First-principles data

r2SCAN run on V2H (C2/m), (001) surface, another cut finished: surface formation energy = 2.01 J/m2
HSE06 run on Mg13Se7S6 (R-3), temperature: 300 finished: κ_ph at 300 K along the most thermally conductive direction, from the BTE at the HSE06 level = 2.90 W m⁻¹ K⁻¹, Tr(κ_L)/3 of the isotope-pure crystal at 300 K from the phonon Boltzmann equation with HSE06 = 2.82 W m⁻¹ K⁻¹, 4ph share of the total scattering rate of heat-carrying phonons at 300 K (HSE06 phonon BTE) = 6.8 %, mean free path above which phonons carry half of the heat at 300 K (Boltzmann transport, HSE06) = 26.5 nm, a-axis lattice thermal conductivity at 300 K (BTE, HSE06) = 2.74 W m⁻¹ K⁻¹, lattice thermal conductivity along the b axis at 300 K from the Boltzmann transport equation with HSE06 = 2.74 W m⁻¹ K⁻¹
r2SCAN run on TiPd5Au2 (P4/mmm) finished: incompressibility = 178 GPa
r2SCAN run on LiAl5S8 (Pmma) finished: shear modulus = 44 GPa, Young's modulus (Y) = 112 GPa
ensemble Monte Carlo (on r²SCAN's valleys corrected by HSE06) run on AgInSiSe4 (I-4), bands: hse06, direction: fastest, kelvin: 300, field: 100, length: 50 finished: electron v_avg from x = 0 to 50 nm under an applied field of 100 kV/cm = 2.31 10⁷ cm/s, MC-simulated electron mobility μ_n along the applied field = 560 cm²/(V s)
r2SCAN run on Li6SnGeSb6Te14 (R3) finished: total magnetic moment per atom = 0.00 Bohr magnetons per atom
r2SCAN run on MgAs4 (P41212) finished: incompressibility = 49 GPa
HSE06 run on orthorhombic perovskite LaMnO3 finished: ΔE_f = -2.81 eV per atom; vs experimental value: formation enthalpy = -1425 kJ/mol (298.15 K, experimental standard enthalpy)
r²SCAN+rVV10 run on PtGeS (Pca21) finished: ρ = 9.79 g/cm^3, energy relative to competing phases = -232 meV per atom, cohesive energy = 5.11 eV per atom
r2SCAN run on CsCdIBr2 (P4/mmm), (112) surface finished: surface formation energy = 0.12 J/m2
r2SCAN run on NpB12 (Fm-3m) finished: maximum on-site magnetic moment = 3.10 Bohr magnetons, saturation magnetic polarisation J_s = 0.41 T, abs((N_↑ − N_↓)/(N_↑ + N_↓)) at E_F = 56 %, E(lowest non-FM order) − E(FM) = 23 meV per magnetic atom
a model fitted to full electron-phonon transport (PBEsol, on bands fitted to HSE06's, with spin-orbit coupling) run on TlAlO2 (R32), carriers: electrons finished: peak directionally averaged thermoelectric power factor for electrons, predicted by a model fit to full matrix elements = 5.9 μW/(cm K²)
r²SCAN+rVV10 run on CrWS4 (P-6m2) finished: calculated E_gap = 0.00 eV
HSE06+D3 run on Tl2S (P-3m1) finished: ρ = 8.43 g/cm^3, energy relative to competing phases = 19 meV per atom; vs experimental value: Tl2S (R-3): density = 8.39 g/cm³ (298 K)
Boltzmann equation in the hybrid HSE06, with Sr's mass set to 40.1 run on SrCaS2 (R-3m), temperature: 300, mass of: Sr, mass: 40.1 finished: average κ_L at 300 K (HSE06 BTE, one element's mass modified) = 16.86 W m⁻¹ K⁻¹, lattice thermal conductivity along the most conductive direction at 300 K from the Boltzmann transport equation (HSE06, atomic mass of one element changed) = 17.48 W m⁻¹ K⁻¹, lowest directional κ_L at 300 K from the HSE06 phonon Boltzmann transport equation with one element's mass modified = 16.56 W m⁻¹ K⁻¹, HSE06 BTE anisotropy factor of κ_lat (max/min over directions) at T = 300 K with the mass of one atomic species changed = 1.06, HSE06-BTE mean phonon thermal conductivity κ_ph at 300 K with no isotope disorder and the mass of one element substituted = 17.57 W m⁻¹ K⁻¹, mean frequency-normalised phonon broadening at 300 K from HSE06 Boltzmann transport with one element's atomic mass artificially changed = 0.77 %
r²SCAN+rVV10 run on Cs4Cd2GeSiTe8 (Cc) finished: ρ = 4.78 g/cm^3, energy relative to competing phases = 10 meV per atom, cohesive energy = 2.93 eV per atom
r2SCAN run on Sm11Rh4Hg9 (Cmmm) finished: volume = 24.5 A^3/atom
HSE06 run on Cs2HgSiSe4 (Fddd) finished: calculated E_gap = 2.65 eV
r2SCAN run on Bi2Ta8O7 (I4/mmm) finished: total magnetic moment per atom = 0.00 Bohr magnetons per atom
r²SCAN+rVV10 run on Hg3TaW2S6 (Amm2) finished: shear modulus = 25 GPa, Young's modulus (Y) = 64 GPa
r2SCAN run on MgPd4Al3 (I4/mmm), (114) surface finished: surface formation energy = 1.33 J/m2
HSE06 run on RbMoSbO6 (P41) finished: calculated E_gap = 3.78 eV
r²SCAN+rVV10 run on YAsO3 (C2/c) finished: incompressibility = 107 GPa
r²SCAN+rVV10 run on ZnAl2S4 (Fd-3m) finished: volume = 17.8 A^3/atom; vs experimental value: volume = 17.88 Å³/atom (diffraction)
r2SCAN run on CaScAsF2 (P3m1), (01-11) surface finished: surface formation energy = 0.54 J/m2
r²SCAN+D3 run on Mo4BS8Br3 (P-6) finished: calculated E_g^dir = 1.80 eV
r2SCAN run on K4Tl8La4SeS11 (Pm) finished: ε_∞ (r2SCAN) = 5.66
PBEsol with the gap of HSE06, with independent particles run on Zr2Rh2GeTe (P-4m2), gap: HSE06, wavelength: 365, period: 100, width: 30, height: 150 finished: film n at 365 nm = 3.91, extinction coefficient κ of the film at a wavelength of 365 nm = 3.13
r2SCAN run on LiAlO2 (P41212) finished: ρ = 2.63 g/cm^3, energy relative to competing phases = 11 meV per atom, cohesive energy = 5.67 eV per atom; vs experimental value: density = 2.55 g/cm³ (γ)
r2SCAN run on CaInSn2 (P4/mmm) finished: ΔE_f = -0.38 eV per atom
r²SCAN+U run on K3MoO4 (P21/c) finished: ρ = 3.12 g/cm^3, energy relative to competing phases = 7 meV per atom
r2SCAN run on Mn3Al5N8 (P3m1) finished: volume = 10.8 A^3/atom